## rhombohedral Mg2SnSiO6 in R3, uniaxial strain ∥ [0001]: +3.6%, transverse dimensions constant
HSEsol results
computed min. direct gap: 4.916 eV

## tetragonal CdZnSe2 in P-4m2
DFT (LDA) results
computed min. direct gap: 0.831 eV
expt.: CdZnSe2 (alloy, F-43m): band gap = 2.1 eV (experimental value quoted from Adachi's 2009 compilation)

## wurtzite copper(I) chloride, uniaxial strain ∥ [1-100]: +2%, transverse dimensions constant
mBJ results
computed min. direct gap: 1.672 eV
expt.: unstrained CuCl (F-43m): band gap = 3.4 eV

## orthorhombic TaMo2ReS8 in Pmm2, +2% isotropic strain within the (010) plane
HSE06@PBE results
computed min. direct gap: 1.862 eV

## cubic tungsten(VI) oxide in Pm-3m
PBE0@PBE results
computed min. direct gap: 3.791 eV
expt.: WO3 (P21/c): smallest direct gap = 3.5 eV (direct optical gap, photoelectrochemical)

## tetragonal LAO in I4/mcm, uniaxially strained by +2% along [001]
DFT-PBE results
computed min. direct gap: 3.510 eV
expt.: unstrained LaAlO3 (perovskite, R-3c): band gap = 5.6 eV

## monoclinic Ge2SiN4 in Cc, -3% isotropic strain within the (010) plane
PBE0@PBE results
computed min. direct gap: 5.012 eV

## Sc2GaAl2N5 in R-3m
DFT-PBEsol results
computed min. direct gap: 1.509 eV

## Li4OI2, two-dimensional structure
hybrid DFT (HSE06) results
computed min. direct gap: 5.648 eV

## rhombohedral LaYLu2O6 in R32, same cell size and shape as LaYSc2O6
hybrid DFT (HSE06) results
computed min. direct gap: 5.921 eV

## InScNAs in P3m1
DFT-PBEsol results
remark: doubtful: the gap is so narrow that the bands may be crossed or inverted
computed min. direct gap: 0.125 eV

## tetragonal Sr2ZrTiO6 in I4/m, +1.5% isotropic strain within the (100) plane
TPSS results
computed min. direct gap: 2.756 eV

## GaAsP2, two-dimensional structure, uniaxially strained by +0.75% along a shortest lattice vector
HSE06@PBE results
computed min. direct gap: 1.149 eV

## MgZnHf2O6 in R3
HSE06@PBE results
computed min. direct gap: 6.411 eV

## trigonal Mo2SSeTe2 in P3m1, -1.5% isotropic strain within the (0001) plane
HSE06@PBE results
computed min. direct gap: 1.186 eV

## rhombohedral Zn7Se2Te5 in R3m, -2.4% (0001) biaxial strain, out-of-plane dimension fixed
DFT-PBE results
computed min. direct gap: 0.569 eV

## SiC in Cm
HSE06@PBE results
computed min. direct gap: 1.729 eV
expt.: SiC (3C, F-43m): smallest direct gap = 6.0 eV (298 K)

## ZnSiO3 in Cm, -1% uniaxial strain along [001]
DFT-PBEsol results
computed min. direct gap: 1.064 eV

## monoclinic Cd2YNbO6 in Cc
HSE06@PBE results
computed min. direct gap: 4.260 eV

## monoclinic Ca2WMoO8 in C2
HSE06@PBE results
computed min. direct gap: 5.114 eV

## ZnWO4 in P2/c
HSE06@PBE results
computed min. direct gap: 4.674 eV

## orthorhombic LiBiSeTe in Pmn2_1, uniaxially strained by +2% along [001]
PBE0@PBE results
computed min. direct gap: 2.114 eV

## WSSe, two-dimensional structure
GLLB-SC results
computed min. direct gap: 2.223 eV

## WMoO6, two-dimensional structure, uniaxially strained by +0.5% along a shortest lattice vector
DFT-PBE results
computed min. direct gap: 2.219 eV